First-principles data

DFT (PBEsol) predicts that La2FeTiO6 (Fm-3m) has a density of 6.681 g cm⁻³, a mean nearest-neighbour (NN) spacing of 2.096 Å, a unit-cell edge length a of 7.801 Å and a Fe-site bond length averaged over the 6 nearest neighbours of 1.977 Å.
DFT (PBE) predicts that rhombohedral mercury bismuth bromide (Hg₂BiBr) (R3m) has a density of 7.138 g cm⁻³, a mean nearest-neighbour (NN) spacing of 2.925 Å, a unit-cell edge length a of 4.992 Å, a lattice constant c of 22.32 Å and a Br-site bond length averaged over the 4 nearest neighbours of 3.167 Å.
DFT (PBE) gives rhombohedral B1 Ga1 Sb2 (R3m) a density of 5.619 g cm⁻³, a mean nearest-neighbour (NN) spacing of 2.403 Å, a unit-cell edge length a of 4.050 Å, a lattice constant c of 20.22 Å and an average distance from the Sb site to its first coordination shell of 2.457 Å.
DFT (PBE) gives cubic BST 50/50 (Fm-3m) (uniaxial strain ∥ [001]: -3%) a density of 5.528 g cm⁻³, a mean nearest-neighbour (NN) spacing of 2.136 Å, a shortest O nearest-neighbour distance of 1.935 Å, a largest O–ligand distance in the first coordination shell of 2.011 Å and a strain averaged over the two transverse directions of 0.808 %.
rev-vdW-DF2 predicts that Si4Sb3Br3 (P21/m) has a density of 4.031 g cm⁻³, a mean nearest-neighbour (NN) spacing of 2.504 Å, a unit-cell edge length a of 10.38 Å, a b lattice parameter of 4.012 Å, a lattice constant c of 14.57 Å and a conventional unit cell angle β of 103.1 °.
DFT-LDA predicts that ReO3-type tungstia has a density of 7.067 g cm⁻³, a mean nearest-neighbour (NN) spacing of 1.895 Å, a unit-cell edge length a of 3.791 Å and a smallest separation between any tungsten atom and another atom of 1.895 Å. Experiment gives it a = 3.772 Å (powder). Experiment gives WO3 (P21/c) a density of 7.16 g/cm³.
DFT (PBEsol) predicts that cubic rubidium auride (Pm-3m) (-3% (001) biaxial strain) has a density of 7.404 g cm⁻³, a mean nearest-neighbour (NN) spacing of 3.455 Å, a shortest Rb nearest-neighbour distance of 3.455 Å, a largest Rb–ligand distance in the first coordination shell of 3.455 Å and a relative change in the (001) interplanar spacing of 3.210 %. When unstrained RbAu (CsCl type, Pm-3m) is measured, the density is 6.78 g/cm³.
r2SCAN+rVV10 gives rhombohedral diboron trioxide (R-3c) a density of 2.408 g cm⁻³, a mean nearest-neighbour (NN) spacing of 1.368 Å, a unit-cell edge length a of 4.360 Å, a lattice constant c of 17.50 Å and an O-site bond length averaged over the 2 nearest neighbours of 1.368 Å. When B2O3 (amorphous) is measured, the density is 1.8 g/cm³.
rev-vdW-DF2 gives orthorhombic Cl2 Cr2 O1 Se1 (Pmm2) a density of 4.022 g cm⁻³, a mean nearest-neighbour (NN) spacing of 2.243 Å, a unit-cell edge length a of 3.276 Å, a b lattice parameter of 4.788 Å, a lattice constant c of 7.105 Å and a Cl-site bond length averaged over the 2 nearest neighbours of 2.370 Å.
r2SCAN meta-GGA predicts that ScBN2 (R3m) has a density of 3.478 g cm⁻³, a mean nearest-neighbour (NN) spacing of 1.701 Å, a unit-cell edge length a of 3.008 Å, a lattice constant c of 15.31 Å and a Sc-site bond length averaged over the 4 nearest neighbours of 2.016 Å.
r2SCAN meta-GGA predicts that rhombohedral B2 P1 Sb1 (R3m) has a density of 4.880 g cm⁻³, a mean nearest-neighbour (NN) spacing of 2.033 Å, a unit-cell edge length a of 3.469 Å, a lattice constant c of 17.08 Å and a B-site bond length averaged over the 4 nearest neighbours of 2.131 Å.
DFT (PBEsol) predicts that tetragonal intermetallic FeCo₄Ni₃ (P-4m2) has a density of 9.266 g cm⁻³, a mean nearest-neighbour (NN) spacing of 2.434 Å, a unit-cell edge length a of 3.498 Å, a lattice constant c of 6.850 Å and a Fe-site bond length averaged over the 12 nearest neighbours of 2.467 Å.
DFT (PBE) gives BaSnS3 (P63/mmc) a density of 4.398 g cm⁻³, a mean nearest-neighbour (NN) spacing of 2.753 Å, a unit-cell edge length a of 6.951 Å, a lattice constant c of 6.356 Å and a Sn-site bond length averaged over the 6 nearest neighbours of 2.573 Å. Measurements on BaSnS3 (monoclinic) find a density of 4.14 g/cm³ (experimental).
DFT (PBEsol) gives trigonal Ga2 P1 Sb1 (P3m1) a density of 5.018 g cm⁻³, a mean nearest-neighbour (NN) spacing of 2.435 Å, a unit-cell edge length a of 4.069 Å, a lattice constant c of 6.741 Å and a P-site bond length averaged over the 4 nearest neighbours of 2.429 Å.
rev-vdW-DF2 predicts that trigonal Br1 Ga2 P1 (P3m1) has a density of 3.695 g cm⁻³, a mean nearest-neighbour (NN) spacing of 2.564 Å, a unit-cell edge length a of 3.911 Å, a lattice constant c of 33.96 Å and a Br-site bond length averaged over the 3 nearest neighbours of 2.797 Å.
DFT (PBEsol) predicts that L11 NiCu (R-3m) has a density of 9.432 g cm⁻³, a mean nearest-neighbour (NN) spacing of 2.472 Å, a unit-cell edge length a of 2.472 Å, a lattice constant c of 12.20 Å and a Cu-site bond length averaged over the 12 nearest neighbours of 2.478 Å.
DFT (PBEsol) predicts that rhombohedral lanthanum aluminum scandium oxide (LaAlSc₂O₆) (R32) has a density of 4.798 g cm⁻³, a mean nearest-neighbour (NN) spacing of 1.954 Å, a unit-cell edge length a of 5.449 Å, a lattice constant c of 14.21 Å and an Al-site bond length averaged over the 3 nearest neighbours of 1.790 Å.
DFT-LDA gives monoclinic Ge1 Pb3 (P2/m) a density of 10.70 g cm⁻³, a mean nearest-neighbour (NN) spacing of 2.952 Å, a unit-cell edge length a of 6.632 Å, a b lattice parameter of 4.874 Å, a lattice constant c of 6.866 Å and a conventional unit cell angle β of 103.8 °.
r2SCAN meta-GGA gives Sn5C3 (Pm) (at 3 GPa) a density of 7.016 g cm⁻³, a mean nearest-neighbour (NN) spacing of 2.152 Å and an average distance from the Sn site to its first coordination shell of 2.769 Å.
DFT (PBEsol) gives orthorhombic barium disulfide (Cmcm) a density of 3.634 g cm⁻³, a mean nearest-neighbour (NN) spacing of 2.472 Å, a unit-cell edge length a of 5.316 Å, a b lattice parameter of 11.55 Å, a lattice constant c of 5.997 Å and an average distance from the S site to its first coordination shell of 2.119 Å. Experiment gives BaS2 (YbS2 type, C2/c) a density of 3.84 g/cm³ (single crystal, X-ray density, X-ray diffraction).
DFT (PBEsol) predicts that spinel CuRh₂Se₄ (+0.5% (110) biaxial strain) has a density of 7.246 g cm⁻³, a mean nearest-neighbour (NN) spacing of 2.406 Å, a shortest Rh nearest-neighbour distance of 2.467 Å, a largest Rh–ligand distance in the first coordination shell of 2.470 Å and a relative change in the (110) interplanar spacing of -0.679 %.
r2SCAN meta-GGA predicts that AgInSe2 (I4/mcm) has a density of 6.630 g cm⁻³, a mean nearest-neighbour (NN) spacing of 2.764 Å, a unit-cell edge length a of 7.540 Å, a lattice constant c of 6.707 Å and an Ag-site bond length averaged over the 10 nearest neighbours of 3.245 Å. As measured, AgInSe2 (chalcopyrite, I-42d) has a density of 5.8 g/cm³.
DFT (PBEsol) predicts that tetragonal strontium indium niobium oxide (Sr₃InNbO₇) (I4mm) has a density of 5.622 g cm⁻³, a mean nearest-neighbour (NN) spacing of 2.121 Å, a unit-cell edge length a of 4.041 Å, a lattice constant c of 21.07 Å and an In-site bond length averaged over the 5 nearest neighbours of 2.056 Å.
DFT (PBEsol) gives monoclinic Ge1 Ir1 Pt1 Si1 (Pm) a density of 13.39 g cm⁻³, a mean nearest-neighbour (NN) spacing of 2.438 Å, a unit-cell edge length a of 5.509 Å, a b lattice parameter of 3.600 Å, a lattice constant c of 6.103 Å and a conventional unit cell angle β of 90.19 °.
DFT (PBEsol) gives TiHf (Pmm2) a density of 9.838 g cm⁻³, a mean nearest-neighbour (NN) spacing of 2.790 Å, a unit-cell edge length a of 2.987 Å, a b lattice parameter of 4.708 Å, a lattice constant c of 8.152 Å and an average distance from the Hf site to its first coordination shell of 3.062 Å.
PBE+D3(BJ) gives hexagonal niobium(IV) sulfide (P6₃mc) a density of 4.679 g cm⁻³, a mean nearest-neighbour (NN) spacing of 2.467 Å, a unit-cell edge length a of 3.317 Å, a lattice constant c of 11.70 Å and a Nb-site bond length averaged over the 6 nearest neighbours of 2.467 Å. In the lab, NbS2 (rhombohedral, R3m) shows a density of 4.4 g/cm³ (298 K).
DFT (PBE) gives cubic Laves phase ZrNi₂ a density of 8.209 g cm⁻³, a mean nearest-neighbour (NN) spacing of 2.603 Å, a unit-cell edge length a of 6.963 Å and a Ni-site bond length averaged over the 6 nearest neighbours of 2.462 Å. In the lab, ZrNi2 (Fd-3m) shows a = 6.915 Å (C15).
DFT (PBE) gives hexagonal disodium disulfide (P6₃/mmc) (NiAs-type starting geometry) a density of 2.224 g cm⁻³, a mean nearest-neighbour (NN) spacing of 2.838 Å, a unit-cell edge length a of 3.404 Å, a lattice constant c of 8.191 Å and a smallest separation between any sodium atom and another atom of 2.838 Å. Experimentally, NaS (α, Na2O2 type, P-62m) has a density of 2.01 g/cm³.
DFT-LDA gives monoclinic yttrium scandium nitride (YScN₂) (Cm) a density of 5.407 g cm⁻³, a mean nearest-neighbour (NN) spacing of 2.272 Å, a unit-cell edge length a of 17.01 Å, a b lattice parameter of 3.276 Å, a lattice constant c of 5.678 Å and a conventional unit cell angle β of 109.5 °.
PBE+D3(BJ) gives TaSe2 (R-3m) a density of 8.735 g cm⁻³, a mean nearest-neighbour (NN) spacing of 2.596 Å, a unit-cell edge length a of 3.431 Å, a lattice constant c of 18.95 Å and a Se-site bond length averaged over the 3 nearest neighbours of 2.596 Å. As measured, TaSe2 (R-3m) has a density of 8.593 g/cm³ (CdCl2 type, powder, X-ray density) and a = 3.428, c = 19.1 Å (3R, phase reported at Ta excess x 0.03-0.25).
DFT (PBE) gives rhombohedral scandium gallium aluminum oxide (ScGa₂AlO₆) (R3) a density of 5.054 g cm⁻³, a mean nearest-neighbour (NN) spacing of 1.938 Å, a unit-cell edge length a of 5.081 Å, a lattice constant c of 13.55 Å and a Sc-site bond length averaged over the 6 nearest neighbours of 2.118 Å.
DFT (PBE) gives D022 tantalum trialuminide a density of 6.818 g cm⁻³, a mean nearest-neighbour (NN) spacing of 2.728 Å, a unit-cell edge length a of 3.859 Å, a lattice constant c of 8.567 Å and a Ta-site bond length averaged over the 12 nearest neighbours of 2.831 Å. In the lab, it shows a density of 7.02 g/cm³ (298 K) and a = 3.84, c = 8.56 Å (DO22).